According to DFT-r2SCAN, ZrP2O6 (R-3, no. 148) has a heat of formation of -2.77 eV atom⁻¹. At the r2SCAN+rVV10 level, BeLi2Se2 (Ibam, no. 72) shows a heat of formation of -1.14 eV atom⁻¹. At the DFT-PBEsol level, CaTe3 (P4/mmm, no. 123) shows a heat of formation of -0.78 eV atom⁻¹. According to DFT-r2SCAN, PbGeCl2F2 (Cm, no. 8) has a heat of formation of -1.78 eV atom⁻¹. At the DFT-r2SCAN level, Pd2AgH2 (I4/mmm) shows a heat of formation of -0.07 eV atom⁻¹. At the DFT-r2SCAN level, Ni2YSi2 (I4/mmm, no. 139) shows a heat of formation of -0.87 eV atom⁻¹. At the DFT-r2SCAN level, SrOsB4 (Cmmm) shows a heat of formation of -0.24 eV atom⁻¹. At the DFT-r2SCAN level, GaOsRuV (F-43m, no. 216) shows a heat of formation of -0.44 eV atom⁻¹. According to r2SCAN+rVV10, LiK2BAs2 (Immm, no. 71) has a heat of formation of -0.42 eV atom⁻¹. At the r2SCAN+rVV10 level, VNa5S4Cl2 (Amm2, no. 38) shows a heat of formation of -1.49 eV atom⁻¹. According to rev-vdW-DF2, MoTe4Br (P-1) has a heat of formation of -0.23 eV atom⁻¹. According to r2SCAN+rVV10, Bi2Ca (Cmcm, no. 63) has a heat of formation of -0.64 eV atom⁻¹. According to r2SCAN+rVV10, K2Ge3O7 (P-421m, no. 113) has a heat of formation of -1.95 eV atom⁻¹. At the vdW-DF-cx level, NbTlOBr4 (C2, no. 5) shows a heat of formation of -1.26 eV atom⁻¹. According to DFT-PBE, Ta2SrKO6 (P4/mmm, no. 123) has a heat of formation of -2.80 eV atom⁻¹. According to DFT-PBEsol, Ga2AuMg6 (P-62m, no. 189) has a heat of formation of -0.27 eV atom⁻¹. At the r2SCAN+rVV10 level, ZnCaN (P4/nmm, no. 129) shows a heat of formation of -0.63 eV atom⁻¹. According to DFT-r2SCAN, La5Mg (C2/m) has a heat of formation of -0.01 eV atom⁻¹. When PON (alloy, I-42d) is measured, the formation enthalpy is -371.7 kJ/mol (298 K, high-temperature solution calorimetry in sodium molybdate melt). According to DFT-PBEsol, phosphorus oxynitride (PON) (P-62c, no. 190) has a heat of formation of -1.18 eV atom⁻¹. At the DFT-r2SCAN level, Ba4PtGa2 (P-3m1) shows a heat of formation of -0.58 eV atom⁻¹. At the r2SCAN+rVV10 level, KZnPS4 (I-4) shows a heat of formation of -0.81 eV atom⁻¹. Experiment gives PbWO4 (I41/a) a formation enthalpy of -1121 kJ/mol (298 K, Kubaschewski's thermochemical tables). According to r2SCAN+rVV10, scheelite-type PbWO4 (I41/a) has a heat of formation of -2.11 eV atom⁻¹. According to DFT-r2SCAN, Ru2CaSi2 (I4/mmm, no. 139) has a heat of formation of -0.79 eV atom⁻¹. According to DFT-PBEsol, BiAsO3 (P41, no. 76) has a heat of formation of -1.27 eV atom⁻¹.